Formula, Space group, Case, Method, Remark, Result, experiment
stannite copper cadmium germanium selenide, -, biaxially strained by -3.6% in the (001) plane, DFT-r2SCAN, without LO-TO splitting, top optical phonon 274 cm⁻¹, "unstrained Cu2CdGeSe4 (Pmn21): highest zone-centre phonon 277 cm⁻¹ (powder, 295 K, micro-Raman)"
Al1 Ga1 O8 Sb2, P2, -, DFT-PBEsol, -, mean electronic relative permittivity 4.456; long-wavelength refractive index (mean over directions) 2.111, -
K1 O4 Ta1 Tl2, Cm, -, optB86b-vdW, doubtful: it includes the strain energy of another functional's geometry, energy of formation -1.97 eV per atom, -
GeSi10C, P3m1, -1% biaxial strain in the (0001) plane, AM05, -, "energy relative to the unstrained cell 2.438 meV/atom; mean in-plane stress, positive in tension -2.051 GPa", -